DFT results

Crystal & Space group & Case & lab value & Method & Remark & Result \\
\hline
ordered ZnS$_{0.25}$Se$_{0.25}$Te$_{0.5}$ & Amm2 & - & - & PBEsol+U & - & CBM effective mass 0.13 mₑ \\
ordered Cd$_{0.75}$Zn$_{0.25}$Se & P3m1 & +3% [11$\bar{2}$0] uniaxial strain & - & PW91 & - & CBM effective mass 0.07 mₑ \\
LaLi$_2$In & Fm$\bar{3}$m & at 1 gigapascals & - & PET-OMat-S (machine-learned potential) & without LO-TO splitting & highest phonon wavenumber at q = 0 (without LO–TO splitting) 317 1/cm \\
Cu$_2$FeSnSe$_4$ & Fmm2 & ε$_{biax}$ = -0.8% in the (100) plane & - & PBEsol & - & DOS within ~0.4 eV of E$_F$ 0.418 states/eV per atom; maximum local spin moment 3.038 μB \\
Mn & Im$\bar{3}$m & - & Mn (I-43m): volume = 12.20 Å³/atom (diffraction) & r2SCAN & - & volume per atom 10.8 Å³/atom \\
ordered PtS$_{0.5}$Se$_{0.75}$Te$_{0.75}$ & P3m1 & - & - & MACE-MPA-0 (machine-learned potential) & doubtful: it includes the strain energy of another functional's geometry & formation energy per atom -0.33 eV per atom \\
ordered W$_{0.5}$Mo$_{0.5}$N & P$\bar{3}$m1 & ε$_{biax}$ = +1% in the (0001) plane & - & LDA & - & DOS within ~0.2 eV of E$_F$ 0.450 states/eV per atom; avg. Fermi velocity v$_F$ 7.135 10⁵ m/s \\
RbCu4S3 & P4/mmm & - & - & TPSS & - & DOS within ~0.2 eV of E$_F$ 0.488 states/eV per atom \\
NaCrV$_2$O$_6$ & Cmm2 & - & - & r2SCAN & - & maximum local spin moment 3.040 μB \\
IrCoGe$_2$ & P2$_1$ & - & - & PBEsol & - & formation energy per atom -0.24 eV per atom \\
Rb$_3$NbO$_8$ & I$\bar{4}$2m & - & - & r2SCAN & - & CBM effective mass 2.48 mₑ \\
ordered Hf$_{0.5}$Ti$_{0.5}$O$_2$ & C2/m & - & - & MACE-MPA-0 (machine-learned potential) & - & volume per atom 13.1 Å³/atom \\
Ti$_3$Ta$_3$Al$_2$C$_4$ & P3m1 & - & - & r2SCAN & - & volume per atom 13.0 Å³/atom \\
WTa5N6 & C2/m & - & - & PBE & - & ⟨d⟩ from the Ta site to its 6 NNs 2.236 Å \\
Co3NiFe4 & Im-3m & -4.5% uniaxial strain along [001] & - & PBE & - & theoretical density 8.331 g/cm3; mean nearest-neighbour distance 2.460 Å; shortest Co nearest-neighbour distance 2.460 Å; longest Co bond length in the first coordination shell 2.460 Å; average lateral strain 1.942 % \\
ordered InAl$_{0.5}$Ga$_{0.5}$O$_3$ & Cm & ε$_{biax}$ = +1.5% in the (001) plane & - & PBEsol & doubtful & direction-averaged hole mass m$_h$ (harmonic mean) 4.934 mₑ \\
InBiS2 & P3m1 & - & - & PBE & - & CBM effective mass 1.14 mₑ \\
Cu2PbGeS4 & I-4 & - & - & PBEsol & - & formation energy per atom -0.30 eV per atom \\
BiCuSeO & P4/nmm & at 5 gigapascals & BiCuSeO (ZrSiCuAs type, P4/nmm) at ambient pressure: band gap = 0.82 eV & mBJ & - & theoretical energy band gap 0.97 eV \\
TlSbO3 & R-3 & - & - & PBE & - & compression modulus 19 GPa \\
NiCuAl2 & P4/mmm & +1% biaxial strain in the (100) plane & - & MACE-MPA-0 (machine-learned potential) & - & E(ε) − E(0) 0.927 meV/atom; average in-plane stress (tensile positive) 1.204 GPa \\
Li$_4$NbO$_4$ & I4/m & -1.5% [100] uniaxial strain & - & PBEsol & doubtful & DOS within ~0.2 eV of E$_F$ 0.028 states/eV per atom \\
MnFeNi & Cm & -0.75% [010] uniaxial strain & - & PBE & - & volume per atom 11.0 Å³/atom \\
calcio-olivine (Ca$_2$SiO$_4$) & - & ε$_{biax}$ = +1.2% in the (010) plane & - & PBEsol & - & E(ε) − E(0) 1.809 meV/atom; average in-plane stress (tensile positive) 1.947 GPa \\